DFT results

| crystal | symmetry | system | functional | remark | result | experiment |
|---|---|---|---|---|---|---|
| La2NiCuGe2 | P-6m2 | - | LAK | - | electronic density of states near the Fermi level (within about 0.2 eV) 0.604 states/eV per atom | - |
| LiLa₂NbO₆ | P2₁/c, monoclinic | - | DFT (r2SCAN) | - | formation energy -3.3 eV/atom | - |
| In₃AlN₃As | Cm, monoclinic | - | optB86b-vdW | doubtful: the gap is so narrow that the bands may be crossed or inverted | calculated minimum direct band gap 0.123 eV | - |
| LaRuSi | P4/nmm, tetragonal | - | PET-OMAD-S (machine-learned potential) | - | volume 21 A^3/atom | volume = 20.92 Å³/atom (diffraction) |
| BaSrMg | F-43m, cubic | - | hybrid DFT (HSE06) | - | lowest ω_opt(Γ) (< 0 if imaginary) 82.67 cm-1 | - |
| BaCoS₂O₈ | C2/m, monoclinic | - | hybrid DFT (HSE06) | - | volume 14 A^3/atom | - |
| Ag₃SbTe₄ | I-42m, tetragonal | - | MACE-MPA-0 (machine-learned potential) | - | formation energy -0.1 eV/atom | - |
| Hf₄InGeN₂ | P-6m2, hexagonal | at the lattice parameters of Hf₄InSnN₂ | r²SCAN+SOC | - | electronic density of states near the Fermi level (within about 0.2 eV) 0.363 states/eV per atom | - |